Computed values

[DFT (PBEsol)] wurtzite zinc(II) oxide (P6_3mc), at 12 GPa (remark: without LO-TO splitting): top zone-centre optical mode = 589 1/cm [experimental value: ZnO (P63mc): highest zone-centre phonon 552 cm⁻¹ (the silent B1 mode, at 10 K, by inelastic neutron scattering, on a single crystal)]
[DFT (PBEsol)] hcp magnesium metal: ρλ perpendicular to the c-axis = 9.753 10⁻¹⁶ Ω m², product of resistivity and electron mean free path along the c direction = 8.972 10⁻¹⁶ Ω m², νH = 0.273, longitudinal sound velocity vl (polycrystalline) = 5.985 km/s, isotropic aggregate VS = 3.346 km/s, Debye temperature from elastic wave velocities = 392.6 K [experimental value: Poisson's ratio 0.29 (hcp, polycrystal), longitudinal speed of sound 5.77 km/s (ultrasonic), transverse speed of sound 3.05 km/s (drawn, annealed), Debye temperature 400 K (hcp)]
[r2SCAN meta-GGA] trigonal Pt2In3 (P-3m1): formation enthalpy = -0.60 eV atom⁻¹
[DFT (PBEsol)] CuAu-type InGaP2: conduction-band effective mass = 0.08 m₀ [experimental value: InGaP2 (alloy, F-43m): electron mass 0.092 m_e (film, optically detected cyclotron resonance)]
[r2SCAN meta-GGA] L10 titanium monoaluminide, at 20 GPa: lowest optical-branch frequency at the BZ center (negative for an imaginary mode) = 327.7 1/cm, ab-plane electron-phonon resistivity at 300 K = 11.40 μΩ-cm, c-axis electron-phonon resistivity at 300 K = 20.54 μΩ-cm, e-ph coupling constant = 0.385, electronic mean free path at T = 300 K = 7.114 nm [experimental value: TiAl (phase not stated) at ambient pressure: resistivity 48.5 μΩ cm (fused sample)]
[PET-OMAD-S (machine-learned potential)] Mo3W (Fm-3m): average volume per atom = 15.4 Å3/atom
[GLLB-SC] antifluorite dilithium selenide (Fm-3m): computed direct band gap = 5.863 eV
[AM05] antifluorite disodium telluride, at 4 GPa: average volume per atom = 28.0 Å3/atom [experimental value: Na2Te (Fm-3m) at ambient pressure: volume 32.42 Å³/atom (diffraction)]
[DFT (PBEsol)] CsCl-type IrAl, at 6 GPa: mean Fermi speed = 4.083 10⁵ m/s, direction-averaged Drude plasma frequency = 4.363 eV, mean ρ0 × λ over crystal directions = 23.47 10⁻¹⁶ Ω m²
[PET-OMat-S (machine-learned potential)] orthorhombic B3NP2 (Imm2) (remark: without LO-TO splitting): top zone-centre optical mode = 963 1/cm
[DFT (PBEsol)] CsCl-type IrGa (Pm-3m): theoretical density = 15.81 g/cm3, average distance from each atom to its closest neighbor = 2.614 Å, a-axis lattice constant = 3.019 Å, ⟨dNN⟩ (Ga site, 8-fold coordination) = 2.614 Å [experimental value: a = 3.004 Å (diffraction)]
[r2SCAN meta-GGA] 9R metallic lithium, +3.38% shear strain between [11-20] and [0001]: average distance from each atom to its closest neighbor = 3.066 Å, minimum distance from Li to its nearest neighbors = 3.066 Å, largest Li–ligand distance in the first coordination shell = 3.153 Å
[SCAN] marcasite-type FeSe2 (Pnnm): formation enthalpy = -0.38 eV atom⁻¹ [experimental value: formation enthalpy -108.7 kJ/mol, or -0.37553 eV/atom (298 K)]
[PBE+D3(BJ)] monoclinic B2NP (Cm), +0.75% uniaxial strain along [010]: incompressibility = 188 GPa
[DFT (PBEsol)] tetragonal Ti2TaRu3 (P4/mmm): G_Hill = 100.9 GPa, Hill-averaged Young's modulus = 266.1 GPa, elastic tensor component C11 = 390.0 GPa, elastic tensor component C12 = 147.6 GPa, elastic tensor component C13 = 180.6 GPa, elastic tensor component C33 = 398.0 GPa
[DFT (PBEsol)] HfTaC (P3m1): average volume per atom = 14.6 Å3/atom
[DFT (PBE)] hexagonal SrGe2 (strontium digermanide) (P6/mmm): average volume per atom = 27.2 Å3/atom [experimental value: SrGe2 (P-3m1): volume 25.11 Å³/atom (diffraction)]
[TASK] InCl (Fm-3m): conduction-band effective mass = 0.36 m₀
[mBJ] zinc-blende gallium(III) arsenide (F-43m), +0.75% shear strain between [110] and [001]: orientationally averaged effective hole mass (harmonic average) = 0.175 m₀ [experimental value: unstrained GaAs (zincblende, F-43m): hole mass 0.45 m_e]
[DFT (PBEsol)] WSiAs (P4/nmm): formation enthalpy = -0.14 eV atom⁻¹
[PET-OMAD-S (machine-learned potential)] tetragonal B2NAs (P-4m2): average volume per atom = 9.5 Å3/atom
[DFT (PBEsol)] NiAs-type palladium monoantimonide, +3% biaxial strain in the (0001) plane: a-axis lattice constant = 4.210 Å, cell parameter along the c axis = 5.417 Å, theoretical density = 9.114 g/cm3, average distance from each atom to its closest neighbor = 2.745 Å, minimum distance from Sb to its nearest neighbors = 2.782 Å, largest Sb–ligand distance in the first coordination shell = 2.782 Å [experimental value: unstrained PdSb (B8_1 (NiAs type), P63/mmc): a = 4.078, c = 5.592 Å; unstrained PdSb (sudburyite, P63/mmc): density 9.37 g/cm³ (directly measured)]
[r2SCAN meta-GGA] β-MgPd3 (Pm-3m): DOS within ~0.2 eV of EF = 0.927 states/eV per atom
[r2SCAN meta-GGA] trigonal NbMoN (P3m1): ab-plane electron-phonon resistivity at 300 K = 44.62 μΩ-cm, c-axis electron-phonon resistivity at 300 K = 31.73 μΩ-cm, e-ph coupling constant = 1.573, electronic mean free path at T = 300 K = 1.792 nm
[DFT (PBEsol)] D022-TiGa3: DOS within ~0.2 eV of EF = 0.356 states/eV per atom, mean Fermi speed = 5.557 10⁵ m/s, direction-averaged Drude plasma frequency = 4.635 eV, intraband plasma frequency ωp (E ∥ ab) = 4.814 eV, Drude plasma energy ħω_p along the c axis = 4.255 eV, mean ρ0 × λ over crystal directions = 14.38 10⁻¹⁶ Ω m²
[r2SCAN meta-GGA] NaCl-type scandium monosulphide: average volume per atom = 17.7 Å3/atom [experimental value: volume 17.23 Å³/atom (diffraction)]
[DFT (PBEsol)] half-Heusler titanium nickel stannide (F-43m): theoretical density = 7.402 g/cm3, average distance from each atom to its closest neighbor = 2.541 Å, a-axis lattice constant = 5.869 Å, ⟨dNN⟩ (Ti site, 4-fold coordination) = 2.541 Å [experimental value: density 7.14 g/cm³ (AgAsMg type, powder, X-ray density), a = 5.935 Å (X-ray powder diffraction)]
[DFT (PBEsol)] cubic CaCl2 (calcium dichloride) (Fm-3m): formation enthalpy = -2.44 eV atom⁻¹ [experimental value: CaCl2 (Pnnm): formation enthalpy -795.4 kJ/mol (298 K)]
[PBE0] cubic Li2CuSb (F-43m), -1% uniaxial strain along [111]: computed energy band gap = 1.41 eV
[DFT (PBEsol)] trigonal Hf2NbC2N (P3m1), on the lattice of Hf2ZrC2N: DOS within ~0.2 eV of EF = 0.276 states/eV per atom, direction-averaged Drude plasma frequency = 4.537 eV, intraband plasma frequency ωp (E ∥ ab) = 4.915 eV, Drude plasma energy ħω_p along the c axis = 3.669 eV, mean ρ0 × λ over crystal directions = 14.79 10⁻¹⁶ Ω m², ρλ perpendicular to the c-axis = 12.81 10⁻¹⁶ Ω m²
[DFT (PBE)] hexagonal TiRhAl2 (P-6m2), on the lattice of TiAgAl2: DOS within ~0.2 eV of EF = 0.868 states/eV per atom, mean Fermi speed = 2.993 10⁵ m/s
[DFT (PBEsol)] B27 titanium monosilicide: formation enthalpy = -0.86 eV atom⁻¹ [experimental value: formation enthalpy -39.2 kcal/mol, or -0.85 eV/atom (298 K)]